AuAlTi2O6 (space group P4/mmm) by GGA-PBEsol → cell volume per atom 10.9 A^3/atom
AgCo7Ta4 (space group R-3m), uniaxial strain ε = -2% along [1-100] by MACE-MPA-0 (machine-learned potential) → cell volume per atom 13.3 A^3/atom
W2Ni2Si3Ge (space group P4mm) by r2SCAN meta-GGA → cell volume per atom 13.0 A^3/atom
Pb3MgTeSe3 (space group Pm) by GGA-PBEsol → cell volume per atom 27.8 A^3/atom
Al2PSb (space group I-42d), -0.8% uniaxial strain along [100] by PET-OMat-S (machine-learned potential) → cell volume per atom 24.9 A^3/atom
niobium pentoxide (Nb2O5) (space group P-1), at a pressure of 8 GPa by rev-vdW-DF2 → cell volume per atom 10.8 A^3/atom; vs experimental value: Nb2O5 (C2/c) at ambient pressure: volume 11.91 Å³/atom (diffraction)
Sn4Au2Pd (space group R-3m) by GGA-PBEsol → cell volume per atom 22.6 A^3/atom
Al2Mg3P4 (space group C2/c) by HSE06 hybrid DFT → cell volume per atom 19.9 A^3/atom
NbTa2ZrHfC5 (space group Imm2), biaxial ε∥ = -3%, (001) plane by GGA-PBEsol → cell volume per atom 11.0 A^3/atom
In5GaNAs5 (space group Cm) by r2SCAN meta-GGA → cell volume per atom 25.0 A^3/atom
CBrN (space group I4mm), at a pressure of 4 GPa by HSE06+D3 → cell volume per atom 20.3 A^3/atom
Zn3BeSe4 (space group P-43m), uniaxial strain ε = -3% along [001] by HSE06 hybrid DFT → cell volume per atom 21.3 A^3/atom
Ag3CuLaSi2 (space group Amm2) by r2SCAN meta-GGA → cell volume per atom 18.2 A^3/atom
In3Te2 (space group R-3m), at a pressure of 2 GPa by PET-MAD-S 1.6 (machine-learned potential) → cell volume per atom 29.1 A^3/atom
sulfur trioxide (SO3) (space group P21/c), biaxial ε∥ = +1%, (001) plane by PET-OMat-S+D3(BJ) (machine-learned potential) → cell volume per atom 13.8 A^3/atom; vs experimental value: unstrained SO3 (P21/c): volume 13.78 Å³/atom (diffraction)
B3N (space group Cmmm) by optPBE-vdW → cell volume per atom 15.3 A^3/atom